Computed values

Within r²SCAN+D3(BJ), Sn2SSe3 [Cm] (Cm order with 50% unlike pairs) is found to have a lattice parameter a of 11.12 angstrom, a lattice parameter b of 6.597 angstrom, a lattice parameter c of 6.345 angstrom, a mass per unit volume of 4.368 g/cm3 and a ⟨dNN⟩ of 2.488 angstrom.
Within DFT (r2SCAN), Cu2HgSiS4 [Pmn21, no. 31] is found to have a lattice parameter a of 7.613 angstrom, a lattice parameter b of 6.448 angstrom, a lattice parameter c of 6.267 angstrom, a mass per unit volume of 5.225 g/cm3 and a ⟨dNN⟩ of 2.232 angstrom. In experiments on Cu2HgSiS4 (Pmn21), a = 7.592, b = 6.484, c = 6.269 Å (cell quoted from ICSD entry 627928, on the paper's own axes) and the density is 5.218 g/cm³ (wurtz-stannite, 300 K, X-ray).
Within hybrid DFT (HSE06), FrCsAu6Se4 [C2/m, no. 12] (+1.6% biaxial strain in the (010) plane) is found to have a lattice parameter a of 16.42 angstrom, a lattice parameter b of 6.334 angstrom, a lattice parameter c of 11.73 angstrom, a mass per unit volume of 7.244 g/cm3, a ⟨dNN⟩ of 2.690 angstrom and a minimum first-shell distance around Se of 2.439 angstrom.
Within DFT (PBEsol), IrPt3 [P4/nmm] is found to have a lattice parameter a of 2.745 angstrom, a lattice parameter c of 15.70 angstrom, a mass per unit volume of 21.83 g/cm3 and a ⟨dNN⟩ of 2.723 angstrom.
C2N4O4S3 [C2/c, no. 15] (at 1.5 GPa) was studied in r²SCAN+D3(BJ), where its lattice parameter a equals 13.25 angstrom, its lattice parameter b equals 8.228 angstrom, its lattice parameter c equals 8.084 angstrom, its mass per unit volume equals 2.245 g/cm3, its ⟨dNN⟩ equals 1.378 angstrom and its minimum first-shell distance around S equals 1.558 angstrom. As measured, C2N4O4S3 (C2/c) has b = 8.436 Å (single crystal, 293 K, single-crystal X-ray diffraction, on the paper's own axes).
Y4As3 [R-3m] (at 4 GPa) was studied in DFT (r2SCAN), where its lattice parameter a equals 4.027 angstrom, its lattice parameter c equals 37.89 angstrom, its mass per unit volume equals 5.433 g/cm3, its ⟨dNN⟩ equals 2.802 angstrom and its avg. NN distance at the As site (6 neighbors) equals 2.833 angstrom.
Within DFT (r2SCAN), YSc4Ir5 [P4/mmm, no. 123] (+2.4% biaxial strain in the (001) plane) (remark: doubtful: the k-mesh, or the interpolation on it, may be too coarse) is found to have a lattice parameter a of 3.254 angstrom, a lattice parameter c of 16.68 angstrom, a minimum first-shell distance around Y of 2.983 angstrom, a maximum distance from Y to its first-shell neighbors of 3.468 angstrom and a strain along the (001) plane normal of -2.325 %.
La4NiO8 [Cmmm, no. 65] was studied in hybrid DFT (HSE06), where its lattice parameter a equals 5.288 angstrom, its lattice parameter b equals 12.69 angstrom, its lattice parameter c equals 5.301 angstrom, its mass per unit volume equals 6.931 g/cm3 and its ⟨dNN⟩ equals 2.078 angstrom.
AlIn2Se3 [P1] (+3.6% uniaxial strain along [010]) was studied in HSE06+D3, where its lattice parameter a equals 6.816 angstrom, its lattice parameter b equals 7.038 angstrom, its lattice parameter c equals 8.757 angstrom, its mass per unit volume equals 4.724 g/cm3, its ⟨dNN⟩ equals 2.500 angstrom and its minimum first-shell distance around Al equals 2.416 angstrom.
Within DFT (r2SCAN), Y3Pt2Au3 [P-62m, no. 189] is found to have a lattice parameter a of 7.346 angstrom, a lattice parameter c of 3.655 angstrom, a mass per unit volume of 12.13 g/cm3 and a ⟨dNN⟩ of 2.901 angstrom.
LuBiO2 [R-3m, no. 166] (-1.5% uniaxial strain along [0001]) was studied in DFT (r2SCAN), where its lattice parameter a equals 3.448 angstrom, its lattice parameter c equals 20.41 angstrom, its mass per unit volume equals 9.862 g/cm3, its ⟨dNN⟩ equals 2.275 angstrom, its minimum first-shell distance around O equals 2.246 angstrom and its maximum distance from O to its first-shell neighbors equals 2.362 angstrom.
C7H3ClN2O2 [P-1] (at 3 GPa) was studied in r²SCAN+D3(BJ), where its lattice parameter a equals 6.805 angstrom, its lattice parameter b equals 6.873 angstrom, its lattice parameter c equals 7.477 angstrom, its mass per unit volume equals 1.936 g/cm3, its ⟨dNN⟩ equals 1.220 angstrom and its minimum first-shell distance around N equals 1.155 angstrom. As measured, C7H3ClN2O2 (P-1) has a = 7.226, b = 7.761, c = 7.797 Å (single crystal, 294 K, single-crystal X-ray diffraction, on the paper's own axes).
Within DFT (r2SCAN), La2LuNiAl3Ge2 [Amm2, no. 38] (+1% uniaxial strain along [010]) is found to have a lattice parameter a of 4.166 angstrom, a lattice parameter b of 13.06 angstrom, a lattice parameter c of 6.962 angstrom, a mass per unit volume of 6.466 g/cm3, a ⟨dNN⟩ of 2.723 angstrom and a minimum first-shell distance around Ni of 2.601 angstrom.
Within DFT (r2SCAN), SrSnHf2O6 [R3, no. 146] is found to have a lattice parameter a of 5.499 angstrom, a lattice parameter c of 18.00 angstrom, a mass per unit volume of 6.969 g/cm3 and a ⟨dNN⟩ of 2.111 angstrom.
Within DFT (r2SCAN), Nb3VO10 [Pm, no. 6] is found to have a lattice parameter a of 3.996 angstrom, a lattice parameter b of 3.763 angstrom, a lattice parameter c of 12.62 angstrom, a mass per unit volume of 4.282 g/cm3, a ⟨dNN⟩ of 1.808 angstrom and a ∠(a, c) of the conventional cell of 90.09 deg.
IBrCl2 [P-1, no. 2] was studied in r²SCAN+D3(BJ), where its lattice parameter a equals 5.460 angstrom, its lattice parameter b equals 5.779 angstrom, its lattice parameter c equals 8.599 angstrom, its mass per unit volume equals 3.615 g/cm3 and its ⟨dNN⟩ equals 2.502 angstrom.